tetragonal W6CoMn2Ni3 (P4mm) was studied in r2SCAN, where its net moment equals 0.4 μB per atom.
Within PBEsol, hexagonal MnNi5 (P-62m) (-1.5% isotropic strain within the (0001) plane) is found to have a net moment of 0.9 μB per atom.
α-Fe2O3 ([11-20], [0001] shear strain component = +1.12%) was studied in r2SCAN, where its net moment equals 2.0 μB per atom. Measurements on unstrained Fe2O3 (α (hematite), R-3c) find a saturation moment per atom of 0.002 μB (in a saturating field, along perpendicular to [111], weak ferromagnetic moment of canted antiferromagnet).
tetragonal Co5Pt2PdNi2 (P4/mmm) was studied in PBEsol, where its net moment equals 1.1 μB per atom.
tetragonal CoIr2Al2 (I4/mmm) was studied in v2-sregTM, where its net moment equals 0.5 μB per atom.
orthorhombic CaEuFe4Si4 (Cmmm) (-3% isotropic strain within the (010) plane) was studied in HSE06, where its net moment equals 1.8 μB per atom.
tetragonal CoOF (P41212) (90° spiral magnetic order) was studied in HSE06, where its net moment equals 0.0 μB per atom.
Co6PtNi (Pmm2) was studied in r2SCAN, where its net moment equals 1.5 μB per atom.
Sc2NiInO6 (R3) was studied in optB88-vdW, where its net moment equals 0.1 μB per atom.
tetragonal VPt3 (I4/mmm) (with the lattice vectors of VAg3) was studied in HSE06, where its net moment equals 0.3 μB per atom. In experiments on unstrained VPt3 (I4/mmm), the saturation moment per atom is 0.025 μB (4.2 K, high-field magnetization to 150 kOe).
cubic NaAgMnH6 (F-43m) was studied in rSCAN, where its net moment equals 0.3 μB per atom.
orthorhombic ordered Ba0.5Sr0.5RuO3 (Imm2) was studied in r2SCAN, where its net moment equals 0.4 μB per atom.
Within HSE06, rhombohedral ZnMn2TiO6 (R3) (-0.75% isotropic strain within the (0001) plane) is found to have a net moment of 0.2 μB per atom.
orthorhombic Pd5Ni4 (Immm) (ferromagnetic (100) planes stacked antiferromagnetically) was studied in rMS-RPBEl, where its net moment equals 0.0 μB per atom.
Within HSE03, hexagonal FeMg6Ge2 (P-62m) (-3% isotropic strain within the (11-20) plane) is found to have a net moment of 0.3 μB per atom.
Within r2SCAN, monoclinic FeCo2Pt4Ni (P2/m) is found to have a net moment of 1.2 μB per atom.